First-principles data

NbSn3S2Se6 in P2/m | HSE06 | DOS near E_F (about ±0.4 eV) 0.122 states/eV per atom
monoclinic As2 Ga5 P3 in C2, #5 | HSE06@PBE | calculated band-gap energy 2.08 eV [observed: GaAs0.4P0.6 (alloy, F-43m): band gap 2.1 eV (300 K)]
cubic Rh7 Ti1 in Fm-3m, #225, biaxial ε_∥ = -2%, (110) plane | r2SCAN+SOC | elastic strain energy 20.64 meV per atom | average in-plane stress (σ_xx + σ_yy)/2 (tensile > 0) -12.26 GPa
orthorhombic La4 Sb1 Te3 in Cmmm, #65 | PET-MAD-S 1.6 (machine-learned potential) | bulk modulus B_0 54 GPa
hexagonal Ge1 Hf1 Ru1 in P-62m, #189 | HSE06 (remark: doubtful: it includes the strain energy of another functional's geometry) | heat of formation -0.90 eV per atom
rhombohedral tantalum(IV) telluride in R3m, #160, at p = 6 GPa | HSE06+D3(BJ) | volume 22.6 Å³ per atom [observed: TaTe2 (C2/m) at ambient pressure: volume 26.32 Å³/atom (diffraction)]
gray arsenic in R-3m, #166, biaxial ε_∥ = -1.2%, (0001) plane | PBEsol+D3(BJ) (remark: doubtful: it relaxed to a cell whose proportions differ from the given one's by over 8%) | frequency of the lowest Γ-point optical mode (negative values denote imaginary frequencies) 168.2 cm-1
tetragonal Ru4 Ta3 Ti1 in I4/mmm, #139 | PBEsol | frequency of the lowest Γ-point optical mode (negative values denote imaginary frequencies) 101.6 cm-1
L12 Fe3Pt in Pm-3m | r2SCAN | volume 13.1 Å³ per atom [observed: volume 12.97 Å³/atom (diffraction)]
vacancy-ordered double perovskite rubidium chloroplatinate | r2SCAN | a-axis length 9.987 Å | calculated density 3.859 g/cm^3 | mean distance to the closest neighbouring atom 2.602 Å | shortest Pt nearest-neighbour distance 2.335 Å | longest Pt bond length in the first coordination shell 2.335 Å [observed: a = 9.9 Å (K2PtCl6 type (J1_1)), density 3.86 g/cm³]
orthorhombic Al3 Cu1 Rh4 in Pmmm, #47, at p = 4.5 GPa | r2SCAN | DOS near E_F (about ±0.2 eV) 0.398 states/eV per atom
Li4HfS4 in I-42m | PET-OMAD-S (machine-learned potential) | volume 21.2 Å³ per atom
orthorhombic O1 P3 Zr4 in Cmmm, #65, [001]–[010] shear strain: +1.2% | r2SCAN | mean distance to the closest neighbouring atom 2.501 Å | shortest O nearest-neighbour distance 2.408 Å | longest O bond length in the first coordination shell 2.510 Å
RbScGaF7 in Imma | BLYP (remark: doubtful: it includes the strain energy of another functional's geometry) | energy relative to the Amm2 ordering -6.497 meV per atom
trigonal Na2 Nb2 Se3 Te1 in P3m1, #156 | LDA | electron band mass 0.53 m0
monoclinic Al6 Ti1 W1 in C2/m, #12 | PBEsol | volume 15.1 Å³ per atom
monoclinic Pb3 Rb2 Te5 in C2/m, #12, in the unit cell of Rb2Ge3Te5 | HSE06 | calculated band-gap energy 0.41 eV
monoclinic Co1 Sc1 Si2 Ta1 in C2/m, #12, at p = 8 GPa | HSE06 | DOS near E_F (about ±0.2 eV) 0.354 states/eV per atom
cubic Ge1 Ir1 Mn1 Ti1 in F-43m, #216 | vdW-DF3-opt1 | Hill shear modulus 102.1 GPa | Young's modulus (Voigt–Reuss–Hill average) 268.0 GPa | second-order elastic constant C11 381.7 GPa | second-order elastic constant C12 166.0 GPa | second-order elastic constant C44 98.46 GPa | ν (Hill average) 0.312
monoclinic silicon(IV) oxide in P2_1, #4 | HSE06 | electron band mass 0.57 m0 [observed: SiO2 (amorphous): electron mass 0.5 m_e (film, tunnelling effective mass, thermally grown thin oxide, Fowler-Nordheim tunnelling)]
CdSn3O4 in I4mm | HSE06+D3(BJ) | electron band mass 0.63 m0
rhombohedral F6 Os1 Pb1 in R-3m, #166 | PBEsol (remark: doubtful: the average over energy may be far from the value at the Fermi level itself, and can even change the other way) | DOS near E_F (about ±0.2 eV) 0.829 states/eV per atom
rhombohedral Co3 Ni2 in R-3m, #166 | EAM (force field) | volume 11.1 Å³ per atom
rhombohedral Ir4 Mg1 Ti3 in R-3m, #166 | PBEsol | volume 14.6 Å³ per atom